Simulation summary

LaNpN3 (lanthanum neptunium nitride) in Pnma; r2SCAN; maximum spin moment within an atomic sphere: 1.13 μB; splitting between spin-up and spin-down bands averaged over the top 1 eV of filled states: 0.019 eV; splitting between spin-up and spin-down bands averaged over the bottom 1 eV of empty states: 0.016 eV; energy by which the best altermagnetic configuration is favored over the best non-altermagnetic one: 6.9 meV per magnetic atom
ScTa2Fe3 in P4/mmm; r2SCAN; maximum spin moment within an atomic sphere: 1.42 μB
RbBa2OsO5 in Immm; r2SCAN; maximum spin moment within an atomic sphere: 1.24 μB
HgCrIO6 in P312; r2SCAN; maximum spin moment within an atomic sphere: 2.33 μB
Ba4Mn2PtO10 (barium manganese platinum oxide) in Cmce; r²SCAN+U; maximum spin moment within an atomic sphere: 2.47 μB; energy by which the best altermagnetic configuration is favored over the best non-altermagnetic one: -1.2 meV per magnetic atom
La2MnScS5 (lanthanum manganese scandium sulfide) in Cmc2_1; r2SCAN; maximum spin moment within an atomic sphere: 3.93 μB; energy by which the best altermagnetic configuration is favored over the best non-altermagnetic one: -43 meV per magnetic atom
Ta2FeGa3 in P63/mmc; r2SCAN; maximum spin moment within an atomic sphere: 2.27 μB; splitting between spin-up and spin-down bands averaged over the top 1 eV of filled states: 0.059 eV; splitting between spin-up and spin-down bands averaged over the bottom 1 eV of empty states: 0.060 eV; maximum spin polarisation of the current: 0.0 %; energy by which the best altermagnetic configuration is favored over the best non-altermagnetic one: 26 meV per magnetic atom
BaCoPdSb2 (barium cobalt palladium antimonide) in P4/nmm; r2SCAN; maximum spin moment within an atomic sphere: 1.83 μB
BaNiScSe3 (barium nickel scandium selenide) in C2/m; r2SCAN; maximum spin moment within an atomic sphere: 0.85 μB
CsNpNbO6 (cesium neptunium niobium oxide) in Imma; r²SCAN+U; maximum spin moment within an atomic sphere: 1.05 μB; energy by which the best altermagnetic configuration is favored over the best non-altermagnetic one: -1.4 meV per magnetic atom
C12H12Br6N6Re in P-1; r²SCAN+rVV10; maximum spin moment within an atomic sphere: 1.97 μB
In2Cr3F8 (indium chromium fluoride) in P-1; r²SCAN+U+rVV10; maximum spin moment within an atomic sphere: 3.13 μB
MnCoRuZn intermetallic in F-43m; r2SCAN; maximum spin moment within an atomic sphere: 3.18 μB
GdTi2O5 (gadolinium titanium oxide) in Pbam; r²SCAN+U; maximum spin moment within an atomic sphere: 6.88 μB; energy by which the best altermagnetic configuration is favored over the best non-altermagnetic one: 0.0 meV per magnetic atom
Cu5Mn2O2(PO4)4 in C2; r²SCAN+U; maximum spin moment within an atomic sphere: 3.29 μB
double perovskite LiLa2RuO6; r2SCAN; maximum spin moment within an atomic sphere: 1.55 μB; energy by which the best altermagnetic configuration is favored over the best non-altermagnetic one: -2.1 meV per magnetic atom; vs lab value: ordered moment = 2.2 μB (for Ru, give or take 0.2, by neutron diffraction)
Mn3Pd12Au intermetallic in P4/mmm; r2SCAN; maximum spin moment within an atomic sphere: 4.19 μB
Yb2CuOsO6 (ytterbium copper osmium oxide) in C2/m; r²SCAN+U; maximum spin moment within an atomic sphere: 1.25 μB
Nb2FeIn in P4/mmm; r2SCAN; maximum spin moment within an atomic sphere: 2.00 μB
V2RhPt intermetallic in P4/mmm; r2SCAN; maximum spin moment within an atomic sphere: 0.79 μB; splitting between spin-up and spin-down bands averaged over the top 1 eV of filled states: 0.045 eV; splitting between spin-up and spin-down bands averaged over the bottom 1 eV of empty states: 0.029 eV; energy by which the best altermagnetic configuration is favored over the best non-altermagnetic one: 5.6 meV per magnetic atom
CuSO4 in P2_1/m; r²SCAN+U+rVV10; maximum spin moment within an atomic sphere: 0.69 μB; energy by which the best altermagnetic configuration is favored over the best non-altermagnetic one: -0.6 meV per magnetic atom; vs lab value: CuSO4 (CuSO4 type, Pnma): ordered moment = 0.8 μB (for Cu, neutron diffraction)
CaRh2As2 (calcium rhodium arsenide) in I4/mmm; r2SCAN; maximum spin moment within an atomic sphere: 0.29 μB
Co3Cr4(PO4)6 in P-1; r²SCAN+U; maximum spin moment within an atomic sphere: 2.62 μB
Ta2Co3Ru intermetallic in P6_3/mmc; r2SCAN; maximum spin moment within an atomic sphere: 1.51 μB; energy by which the best altermagnetic configuration is favored over the best non-altermagnetic one: -62 meV per magnetic atom